Computed values

Q: What does DFT-r2SCAN give for BeZnP2 [Cmcm]?
A: The shear modulus is 48 GPa and the Young's modulus is 122 GPa.

Task: estimate the r2SCAN+rVV10 result for La2ZnNiS6 [P-1].
Answer: formation energy -1.52 eV/atom

Task: estimate the r2SCAN+rVV10 result for WC-type tantalum arsenide.
Answer: formation energy -0.66 eV/atom

Q: What does r2SCAN+U give for the (100) surface of NaFeGa4O8 [P2/m] (remark: may be polar)?
A: The surface energy is 1.30 J/m2.

Task: estimate the DFT-r2SCAN result for the (114) facet of TmFePd6 [P4/mmm].
Answer: work function 4.48 eV

Task: estimate the r2SCAN+rVV10 result for ZnFe2Te4 [I-4].
Answer: magnetic moment 0.00 μB/atom

Task: estimate the r2SCAN+U result for InAl2TiO6 [R-3].
Answer: magnetic moment 0.00 μB/atom

Task: estimate the DFT-r2SCAN result for ZrTi2C [Cm].
Answer: formation energy -0.54 eV/atom

Task: estimate the DFT-r2SCAN result for Sr3RuSb3 [Cmce].
Answer: magnetic moment 0.00 μB/atom

Task: estimate the r2SCAN+rVV10 result for ZrNbMn4 [R3m].
Answer: formation energy -0.07 eV/atom

Q: What does DFT-r2SCAN give for Ti4Mn5NiSi2 [Amm2]?
A: The volume is 13.5 Å³/atom.

Task: estimate the DFT-PBEsol result for the (111) facet of Ca5PtSi2 [I4/mcm] (remark: perhaps lowered by a distortion).
Answer: surface energy 0.74 J/m2

Task: estimate the DFT-HSE06 result for La3AcAl4O12 [Cmmm].
Answer: density 7.14 g/cm³ and energy above competing phases 4 meV/atom

Q: What does DFT-r2SCAN give for triiron tetraselenide [C2/m]?
A: The magnetic moment is 0.00 μB/atom.
In experiments on it, the saturation moment per atom is 0.09857 μB (experimental value quoted from Adachi 1961).

Q: What does DFT-PBEsol give for Fe6Al2C [Fm-3m]?
A: The bulk modulus is 190 GPa.

Task: estimate the r2SCAN+rVV10 result for Sc3InSe6 [P2].
Answer: magnetic moment 0.00 μB/atom

Q: What does DFT-r2SCAN give for Cu3HfO5 [P2_1]?
A: The largest atomic moment is 0.61 μB, the magnetisation is 0.00 T and the lead of parallel spins over the best other order is -67 meV per magnetic atom.

Task: estimate the r2SCAN+rVV10 result for Mg2VSe4F [Pm] (remark: the magnetic order is undecided).
Answer: largest atomic moment 2.36 μB, magnetisation 0.08 T, size of the spin polarisation at Fermi level 6 % and lead of parallel spins over the best other order -39 meV per magnetic atom

Task: estimate the DFT-r2SCAN result for Sr4CuO5 [Immm].
Answer: density 5.26 g/cm³, energy above competing phases 10 meV/atom and cohesive energy 5.10 eV/atom

Task: estimate the r2SCAN+rVV10 result for Mo2CoAs3 [C2/m].
Answer: density 8.26 g/cm³, energy above competing phases 141 meV/atom, cohesive energy 4.52 eV/atom and states at Fermi level 0.49 per eV per atom

Q: What does DFT-r2SCAN give for BaGe2O4 [P-1]?
A: The theoretical least direct gap is 3.45 eV.

Q: What does DFT-HSE06 give for gallium monoxide [Pnnm]?
A: The theoretical band gap is 3.43 eV.

Task: estimate the DFT-HSE06 result for LiAuSe2 [C2/m].
Answer: theoretical band gap 0.00 eV

Q: What does DFT-r2SCAN give for ZrFe3Co8Al4 [P4/mmm]?
A: The density is 7.29 g/cm³, the energy above competing phases is 36 meV/atom, the cohesive energy is 4.87 eV/atom and the states at Fermi level is 0.21 per eV per atom.